1. HgIn2Te4 (I-42m): RPBE formation energy from the elements -0.3 eV/atom
2. Li2EuGeS4 (I-42m): HSEsol calculated bandgap 2.0 eV [experiment: band gap 2.54 eV]
3. orthorhombic NdGaO3: BLYP longitudinal sound speed c_l 5.86 km s⁻¹, transverse speed of sound 3.17 km s⁻¹, Debye temperature T_D 451 K [experiment: Debye temperature 514.2 K (77 K, from elastic constants, ultrasonic elastic constants)]
4. rock-salt RbF (Fm-3m), on the r2SCAN structure: r²SCAN with independent particles and r²SCAN's gap, at long wavelengths optical refractive index 1.46, birefringence 0.000 [experiment: refractive index 1.396 (at 589 nm, 298 K)]
5. geversite (PtSb2): HSE06 bulk modulus K 124 GPa
6. NbS2Cl2 (C2/m): revPBE (remark: it relaxed far from the starting structure) lattice parameter along the a axis 6.474 Å, b 11.280 Å, unit-cell edge length c 9.800 Å, β 113.66 degrees [experiment: a = 6.278, b = 11.091, c = 6.693 Å (crystal structure determination, on the paper's own axes)]
7. tetragonal Mo2N: HSE06 average volume per atom 12 A^3/atom [experiment: volume 11.76 Å³/atom (diffraction)]
8. tetragonal YPO4, at the r²SCAN equilibrium geometry: CAM-B3LYP calculated minimum vertical gap between the valence and conduction bands 11.31 eV [experiment: optical gap 8.55 eV (powder, 7 K, exciton peak in VUV luminescence excitation spectrum)]
9. scheelite-type CaMoO4 (I41/a): r2SCAN (remark: the highest of several in any direction) wavenumber of the LO mode at the zone centre 916 cm-1
10. FeV2O4 (Fd-3m): HSE06+D3 (remark: D3 may have made this false; in the listed cell's axes, as a mean over any domains of the calculated I4_1/amd structure) single-crystal elastic constant C11 230 GPa, single-crystal elastic constant C12 180 GPa, single-crystal elastic constant C13 180 GPa, single-crystal elastic constant C33 230 GPa, single-crystal elastic constant C44 86.2 GPa, single-crystal elastic constant C66 86.2 GPa
11. xenotime YbPO4: PBEsol (remark: without LO-TO splitting) maximum zone-center phonon frequency (no LO-TO splitting) 1030 cm-1 [experiment: highest zone-centre phonon 1065 cm⁻¹ (295 K, micro-Raman)]
12. alpha-Li3BO3: BLYP optical dielectric constant 2.57
13. stannite-type Cu2ZnSnSe4: r2SCAN formation energy from the elements -0.5 eV/atom [experiment: Cu2ZnSnSe4 (I-4): formation enthalpy -391.91 kJ/mol (298 K, calorimetry from elements)]
14. hemimorphite (Zn4Si2O7(OH)2·H2O): PBE+D3 lattice parameter along the a axis 8.458 Å, b 10.800 Å, unit-cell edge length c 5.112 Å [experiment: a = 8.367, b = 10.73, c = 5.115 Å (diffraction, on the paper's own axes)]
15. CoTiO3 (R-3): rev-vdW-DF2 spin moment of cobalt 2.41 Bohr magnetons [experiment: ordered moment 3.08 μB (for Co, at 1.5 K, by neutron diffraction, on a powder)]
16. pyrite CoS2: PBE+D3 lattice parameter along the a axis 5.434 Å [experiment: a = 5.539 Å (cattierite (pyrite type))]
17. Mn3Al2Si3O12 garnet: r²SCAN+D3 (remark: D3 may have made this false) bulk modulus K 183 GPa [experiment: bulk modulus 171.8 GPa (spessartine, isothermal, powder XRD compression)]
18. δ-CsPbI3 (Pnma): r²SCAN+rVV10 calculated minimum vertical gap between the valence and conduction bands 2.87 eV
19. chalcopyrite CuAlS2, at the r²SCAN equilibrium geometry: LAK calculated bandgap 2.5 eV [experiment: band gap 3.45 eV]
20. spinel MgCr2O4: r²SCAN+rVV10 cohesive energy 5.64 eV/atom
21. layered LiCoO2: r²SCAN0 (remark: the highest of several in any direction) wavenumber of the LO mode at the zone centre 770 cm-1
22. LiClO4 (Pnma): PBE0 formation energy from the elements -0.6 eV/atom [experiment: formation enthalpy -381 kJ/mol (298.15 K)]
23. KZn4(BO3)3 (P2/c): HSEsol lattice parameter along the a axis 6.889 Å, b 4.966 Å, unit-cell edge length c 12.519 Å, β 93.47 degrees
24. PdSe (P42/mbc): revPBE+D3 calculated bandgap 0.2 eV [experiment: PdSe (B34, P42/m): band gap 0.2 eV (polycrystal, thermal gap, n-type)]
25. BaZnF4 (Cmc21): PBE low-frequency dielectric constant 14
26. rutile FeF2 (P42/mnm): r²SCANh shear modulus (isotropic average) 35.7 GPa, isotropic modulus of elasticity E 96.9 GPa, polycrystalline Poisson's ratio ν 0.357, single-crystal elastic constant C11 129 GPa, single-crystal elastic constant C12 101 GPa, single-crystal elastic constant C13 96.2 GPa [experiment: C11 121.1 GPa (298 K), C12 92.75 GPa (298 K), C13 88.81 GPa (298 K)]
27. rock salt TiC: BLYP formation energy from the elements -0.8 eV/atom [experiment: formation enthalpy -184.5 kJ/mol, or -0.9561 eV/atom (298 K)]
28. Ba2CuTeO6 (C2/m): optB86b-vdW formation energy from the elements -2.0 eV/atom
29. β-UO3 (P21): revTPSS formation energy from the elements -2.9 eV/atom [experiment: formation enthalpy -1220 kJ/mol, or -3.161 eV/atom (β)]
30. zinc-blende ZnSe (F-43m), on the r2SCAN structure: RPA cohesive energy 2.65 eV/atom [experiment: cohesive energy 2.7 eV per atom (zincblende)]
31. Th7Rh3 (P63mc): HSEsol total magnetic moment per atom 0.0 μB/atom
32. zinc blende CuCl: vdW-DF-cx formation energy from the elements -0.5 eV/atom [experiment: formation enthalpy -137.2 kJ/mol]